| formula | space group | case | theory | remark | result | experiment |
|---|---|---|---|---|---|---|
| C-type Dy2O3 | - | Mo(i) center | r2SCAN with HSE06 band edges | further charges may be stable | unpaired electrons (charge 0) 0.00 | - |
| β-tridymite SiO2 | P63/mmc | - | r2SCAN meta-GGA | - | theoretical least direct gap 6.06 eV | SiO2 (P42/mnm): optical gap 8.75 eV (single crystal, 290 K, optical absorption threshold) |
| (111) C15 Ir2Sc surface | Fd-3m | outermost layer a half-occupied layer of Sc, subsurface 3 Ir | r2SCAN meta-GGA | - | work function 3.65 eV | - |
| V2SrO6 | C2/m | Cl(O) center, 4i Wyckoff site with reduced coordinates (0.32, 0, 0.85) | r2SCAN with HSE06 band edges | The perfect crystal gains by a distortion that a defect or a carrier set off in another calculation, so it is probably unstable at 0 K, and these numbers are for the undistorted form | unpaired electrons (charge +1) 0.00; unpaired electrons (charge 0) 1 | - |
| (001) CuTlSe surface | P4/nmm | outermost layer Tl, subsurface Se | r2SCAN+rVV10 | - | outer atoms move out from slab middle (Tl) -0.01 Å | - |
| (0001) ZnBa3O4 surface | R-3c | outermost layer a half-occupied layer of O, subsurface Ba3ZnO3, from the bulk band edges | r2SCAN meta-GGA | - | electron affinity 0.48 eV | - |
| (010) Al24Pt9Er4 surface | P-1 | outermost layer PtAl, subsurface Al, Al, PtAl, 2 Al, Al, PtAl, Er, Al and PtAl2 | r2SCAN meta-GGA | - | work function 4.57 eV | - |
| CaMgPb | Pnma | (001) surface, ending in Ca over Pb | r2SCAN meta-GGA | - | tensile surface stress averaged over directions 0.0 N/m | - |